DFT results

BEEF-vdW, on RPBE's structures gives the ScZrPb(001) surface (P4/nmm) an energy of adsorption E_ad of hydrogen at the BEEF-vdW level of 0.34 eV.
r2SCAN gives Mn31CrN32 (I4/mmm) a maximum magnetic moment on an individual atom of 3.44 Bohr magnetons, a μ_0M of 0.01 T, a magnitude of the spin polarization at the Fermi level of 3 % and an E(lowest non-FM order) − E(FM) of -124 meV per magnetic atom.
HSE06 predicts that IrCuGe24Si32P6 (P1) has a computed bandgap of 0.28 eV.
r2SCAN gives SrInP (P4/nmm) a net magnetic moment μ of 0.00 μB/atom.
r²SCAN+rVV10 gives the (100) surface of Pd (Fm-3m) a workfunction of 5.17 eV. Experimentally, it has a work function of 5.3 eV ((100) face, experiment quoted from Gay and co-workers).
r2SCAN gives Ba3PtGa2 (Pnma) a ΔE_f of -0.57 eV/atom.
r²SCAN0 predicts that Ba7Sr8CrO16 (C2/m) has a computed bandgap of 3.82 eV.
DD-r²SCANH gives beta-Ca2SiO4 (P21/c) a computed bandgap of 8.47 eV.
r²SCANh gives Sr2MgTeO6 (C2/m) a mean atomic volume of 12.3 Å³ per atom.
HSE06 predicts that NaAg3Ga20S32 (I-42m) has a computed bandgap of 2.40 eV.
HSE06 with spin-orbit coupling where it matters, at 300 K predicts that zinc-blende cadmium(II) telluride (F-43m) has a valence-band DOS effective mass m_d* from HSE06 of 0.79 m_0.
r²SCAN+rVV10 gives CdZnPb2As4 (I-4) a ΔE_f of -0.06 eV/atom.
DD-r²SCANH with spin-orbit coupling predicts that AlSiSe3 (P-31m) has an offset of the lowest direct gap above the band gap computed with DD-r²SCANH of 0.36 eV.
HSE06 gives Cu3AsSeS3 (Cm) a computed direct gap E_g^dir of 0.59 eV and a computed E_g (with SOC) of 0.39 eV.
HSE06 predicts that Cs2SiSe4 (C2/m) has a computed direct gap E_g^dir of 2.98 eV.
r²SCAN+rVV10 gives AgSbTe (Pnma) a bulk modulus K of 41 GPa.